When sodium acid fluoride (NaHF$_{2}$) [R$\bar{3}$m, no. 166] (at p = 2 GPa) is calculated with PBEsol, the theoretical band gap is 7.07 eV. We ran PET-OMat-S (machine-learned potential) on TiMoN [R3m] (remark: without LO-TO splitting) and found that its top optical phonon is 563 cm⁻¹. When CaF2 [Fm-3m] (at 8 GPa) is calculated with PBE+D3(BJ), the theoretical smallest direct gap is 8.219 eV. Measurements on CaF2 (Fm-3m) at ambient pressure find a smallest direct gap of 12.1 eV (far-UV reflectance). When hcp elemental ruthenium [P6$_{3}$/mmc, no. 194] is calculated with LDA, the elastic constant C13 is 213.3 GPa, the elastic constant C33 is 733.4 GPa, the elastic constant C44 is 211.7 GPa, the Poisson's ratio (Hill average) is 0.253, the longitudinal speed of sound in a polycrystal is 7.205 km/s and the transverse speed of sound in a polycrystal is 4.143 km/s. When Ru (P63/mmc) is measured, the C13 is 168 GPa, the C33 is 640.5 GPa (hexagonal, single crystal, 293 K, ultrasonic), the C44 is 189.2 GPa (hexagonal, single crystal, 293 K, ultrasonic), the Poisson's ratio is 0.25 (hcp, 298 K, annealed), the longitudinal speed of sound is 6530 m/s and the transverse speed of sound is 3740 m/s (hcp).